DFT results

compound & space group & system & method & remark & average volume per atom [A^3/atom] & observed \\
\hline
antiperovskite Cr$_3$GaN & Pm$\bar{3}$m & +1.5% uniaxial strain parallel to [111] & PET-OMAD-S (machine-learned potential) & - & 10.8 & - \\
FeB-type titanium monosilicide & Pnma & - & DFT-PBE & - & 14.9 & - \\
L12 FePt$_3$ & Pm$\bar{3}$m & - & LAK & not the ground state & 15.3 & volume = 14.42 Å³/atom (diffraction) \\
rhombohedral Mn$_3$NSn & R$\bar{3}$m & under 16 GPa & PET-OMat-S (machine-learned potential) & doubtful & 10.8 & - \\
tetragonal O$_6$Sr$_2$TaTi & P4/mmm & - & SevenNet-0 (machine-learned potential) & - & 13.0 & - \\
rhombohedral Bi$_2$O$_6$PbSn & R3 & - & MACE-MPA-0+D3(BJ) (machine-learned potential) & - & 15.8 & - \\
rhombohedral AlInO$_6$Zn$_3$ & R3m & under biaxial strain of +1% in the (0001) plane & DFT (LDA) & - & 11.3 & - \\
trigonal GaInN$_2$ & P3m1 & - & MACE-MPA-0 (machine-learned potential) & - & 13.8 & - \\